Calculated properties

Q: What does HSE06 hybrid DFT give for Tl2Sn2S5 (space group C2/c)?
A: The computed direct gap E$_{g}$^dir is 2.20 eV and the computed band gap in the presence of spin-orbit coupling is 2.10 eV.
As measured, it has a band gap of 1.17 eV.

Q: What does HSE06 hybrid DFT give for Cd$_{3}$SeS$_{2}$ (space group #43)?
A: The computed direct gap E$_{g}$^dir is 1.86 eV and the computed band gap in the presence of spin-orbit coupling is 1.79 eV.

Q: What does HSE06+D3 give for CdK$_{4}$As$_{2}$ (space group #166)?
A: The computed direct gap E$_{g}$^dir is 1.48 eV, the computed band gap in the presence of spin-orbit coupling is 1.36 eV, the D$_{calc}$ is 2.76 g/cm3 and the ΔE vs. competing phases is 19 meV atom⁻¹.

Q: What does r²SCAN+rVV10 give for BiBaCs (space group #62)?
A: The computed direct gap E$_{g}$^dir is 1.22 eV and the computed band gap in the presence of spin-orbit coupling is 0.96 eV.

Task: estimate the HSE06 hybrid DFT result for Al$_{10}$Ge$_{2}$O$_{19}$ (space group #6).
Answer: computed direct gap E$_{g}$^dir 4.34 eV

Task: estimate the HSE06 hybrid DFT result for aluminum fluoride (space group #63).
Answer: computed direct gap E$_{g}$^dir 10.26 eV
Experimentally, AlF3 (R-3c) has a band gap of 11.0 eV (approximate value).

Task: estimate the HSE06 hybrid DFT result for tungsten nitride trichloride (space group #2).
Answer: computed direct gap E$_{g}$^dir 2.87 eV

Task: estimate the HSE06 hybrid DFT result for bismuth antimonide (space group #160).
Answer: computed direct gap E$_{g}$^dir 0.46 eV

Q: What does HSE06 hybrid DFT give for AlZnSbTe (space group #31)?
A: The computed direct gap E$_{g}$^dir is 2.13 eV and the computed band gap in the presence of spin-orbit coupling is 1.92 eV.

Q: What does HSE06 hybrid DFT give for TaBa$_{2}$N$_{3}$ (space group #15)?
A: The computed direct gap E$_{g}$^dir is 2.99 eV and the computed band gap in the presence of spin-orbit coupling is 2.97 eV.

Task: estimate the HSE06 hybrid DFT result for perovskite GaLuO$_{3}$ (space group #62).
Answer: computed direct gap E$_{g}$^dir 5.74 eV and computed band gap in the presence of spin-orbit coupling 5.71 eV

Q: What does HSE06 hybrid DFT give for Sn(SO3)2 (space group Pa-3) (no spin)?
A: The computed direct gap E$_{g}$^dir is 4.66 eV and the D$_{calc}$ is 3.58 g/cm3.

Q: What does HSE06 hybrid DFT give for HgGa4As4Se (space group R3m)?
A: The computed direct gap E$_{g}$^dir is 0.99 eV and the computed band gap in the presence of spin-orbit coupling is 0.86 eV.

Q: What does r²SCANh give for Cu2CdIn2Se5 (space group Cm)?
A: The computed direct gap E$_{g}$^dir is 0.49 eV, the D$_{calc}$ is 5.67 g/cm3 and the ΔE vs. competing phases is 13 meV atom⁻¹.

Q: What does HSE06 hybrid DFT give for magnesium tantalate (space group #60)?
A: The computed direct gap E$_{g}$^dir is 5.89 eV and the computed band gap in the presence of spin-orbit coupling is 5.78 eV.
In experiments on MgTa2O6 (P42/mnm), the band gap is 4.28 eV (absorption edge in optical transmission) and the optical gap is 4.28 eV (at an unstated temperature, from the absorption edge in transmission, on a single crystal).

Q: What does HSE06 hybrid DFT give for InSmS$_{3}$ (space group #62) (remark: 4f levels left out)?
A: The computed direct gap E$_{g}$^dir is 1.92 eV and the computed band gap in the presence of spin-orbit coupling is 1.67 eV.

Q: What does HSE06 hybrid DFT give for NaTiBO4 (space group I-4)?
A: The computed direct gap E$_{g}$^dir is 5.98 eV.

Task: estimate the HSE06 hybrid DFT result for Al$_{6}$Ba$_{5}$O$_{14}$ (space group #36).
Answer: computed direct gap E$_{g}$^dir 5.58 eV, computed band gap in the presence of spin-orbit coupling 5.42 eV, D$_{calc}$ 4.65 g/cm3 and ΔE vs. competing phases 71 meV atom⁻¹

Q: What does HSE06 hybrid DFT give for ZnSr$_{2}$TeO$_{6}$ (space group #12)?
A: The computed direct gap E$_{g}$^dir is 3.60 eV, the computed band gap in the presence of spin-orbit coupling is 3.60 eV, the D$_{calc}$ is 6.13 g/cm3 and the ΔE vs. competing phases is 24 meV atom⁻¹.
Measurements on ZnSr2TeO6 (C2/m) find a band gap of 4.14 eV (powder, 298 K, diffuse reflectance).

Task: estimate the HSE06 hybrid DFT result for orthopyroxene magnesium metagermanate.
Answer: computed direct gap E$_{g}$^dir 5.03 eV, D$_{calc}$ 4.25 g/cm3 and ΔE vs. competing phases -14 meV atom⁻¹
Experiment gives MgGeO3 (Pbca) an optical gap of 5.68 eV (polycrystal, 295 K, diffuse reflectance). Experiment gives MgGeO3 (ilmenite, R-3) a density of 4.97 g/cm³.

Q: What does HSE06 hybrid DFT give for SiTe3 (space group P21/c)?
A: The computed direct gap E$_{g}$^dir is 1.70 eV and the computed band gap in the presence of spin-orbit coupling is 1.63 eV.

Task: estimate the r²SCANh result for NbO$_{5}$As (space group #85).
Answer: computed direct gap E$_{g}$^dir 4.91 eV, D$_{calc}$ 4.69 g/cm3 and ΔE vs. competing phases -52 meV atom⁻¹

Q: What does HSE06 hybrid DFT give for CuGe$_{2}$As$_{3}$ (space group #9)?
A: The computed direct gap E$_{g}$^dir is 0.16 eV and the computed band gap in the presence of spin-orbit coupling is 0.05 eV.

Q: What does HSE06 hybrid DFT give for CuSrTeF (space group #129)?
A: The computed direct gap E$_{g}$^dir is 2.52 eV.

Q: What does HSE06 hybrid DFT give for HfBa$_{4}$O$_{6}$ (space group #167)?
A: The computed direct gap E$_{g}$^dir is 4.51 eV and the computed band gap in the presence of spin-orbit coupling is 4.50 eV.

Q: What does HSE06 hybrid DFT give for SnCdCs$_{2}$Te$_{4}$ (space group #121)?
A: The computed direct gap E$_{g}$^dir is 2.09 eV and the computed band gap in the presence of spin-orbit coupling is 1.31 eV.

Task: estimate the HSE06 hybrid DFT result for ordered Mg$_{0.25}$Cd$_{0.75}$Se (space group #121).
Answer: computed direct gap E$_{g}$^dir 2.04 eV

Q: What does r2SCAN meta-GGA give for inverse spinel MgGa2O4 (space group Imma)?
A: The computed direct gap E$_{g}$^dir is 3.45 eV.

Q: What does HSE06 hybrid DFT give for ordered Mg$_{0.75}$Hg$_{0.25}$Te (space group #215)?
A: The computed direct gap E$_{g}$^dir is 1.98 eV and the computed band gap in the presence of spin-orbit coupling is 1.70 eV.

Task: estimate the r²SCAN+rVV10 result for Ag2ZnIn2S5 (space group Cm).
Answer: computed direct gap E$_{g}$^dir 0.59 eV

Q: What does HSE06 hybrid DFT give for wurtzite cobalt(II) oxide?
A: The computed direct gap E$_{g}$^dir is 2.22 eV, the D$_{calc}$ is 5.22 g/cm3 and the ΔE vs. competing phases is -128 meV atom⁻¹.
Experiment gives CoO (rocksalt, Fm-3m) a density of 6.5 g/cm³.

Task: estimate the HSE06 hybrid DFT result for scheelite-type SrMoO4 (space group I41/a).
Answer: computed direct gap E$_{g}$^dir 5.22 eV and computed band gap in the presence of spin-orbit coupling 5.21 eV